DFT results

With PBE0, we obtain for rhombohedral KBOC (R3m) an E_f of -2.48 eV per atom.

Calculations on zircon-type neodymium orthovanadate with DFT-r2SCAN yield an E_f of -3.25 eV per atom.

Calculations on A15 IrV3 with r2SCAN+rVV10, corrected for spin-orbit coupling yield an E_f of -0.57 eV per atom.

Calculations on Na3Li(SO4)2·6H2O (R3c) with SCAN yield an E_f of -1.49 eV per atom.

With BLYP, we obtain for hexagonal disodium peroxide (P-62m) an E_f of -1.18 eV per atom. In the lab, it shows a formation enthalpy of -505 kJ/mol, or -1.31 eV/atom (298 K).

With r2SCAN+D3, we obtain for NbS2Cl2 (C2/m) an E_f of -1.26 eV per atom.

With vdW-DF3-opt2, we obtain for rocksalt ytterbium(II) selenide (Fm-3m) an E_f of -1.99 eV per atom. Measurements on it find a formation enthalpy of -443.9 kJ/mol (298 K, mean of second and third law, EuSe thermal functions used, Knudsen weight loss).

Calculations on CdCl2-type cobalt dichloride with vdW-DF2 yield an E_f of -0.90 eV per atom. Experimentally, it has a formation enthalpy of -313 kJ/mol (298 K, assessed thermochemical data).

Calculations on beta-disodium disulfide (P63/mmc) with PET-OMat (a learned potential that was trained on PBE), at its own relaxed structure and not DFT's yield an E_f of -0.84 eV per atom. In the lab, it shows a formation enthalpy of -398 kJ/mol (powder, 298.15 K, experimental value quoted from the National Bureau of Standards tables).

With BEEF-vdW, we obtain for HoPt3 (Pm-3m) an E_f of -1.05 eV per atom.

With PBE0, we obtain for seligmannite CuPbAsS3 an E_f of -0.39 eV per atom.

With OFR2, we obtain for CeOs4P12 (Im-3) an E_f of -0.67 eV per atom.

With rev-vdW-DF2, we obtain for orthorhombic indium monobromide (Cmcm) an E_f of -0.71 eV per atom. When it is measured, the formation enthalpy is -175.3 kJ/mol (298 K).

With vdW-DF-cx, we obtain for orthorhombic Ca10Ge16B6O51 (Pba2) an E_f of -2.35 eV per atom.

With DFT-r2SCAN, we obtain for cubic lanthanum zirconium oxide (Fd-3m) an E_f of -3.81 eV per atom. Experimentally, it has a formation enthalpy of -4102 kJ/mol (powder, 298 K, high-temperature oxide melt drop solution calorimetry).

With DFT-PBEsol, we obtain for Na2CdSnS4 (C2) an E_f of -0.78 eV per atom.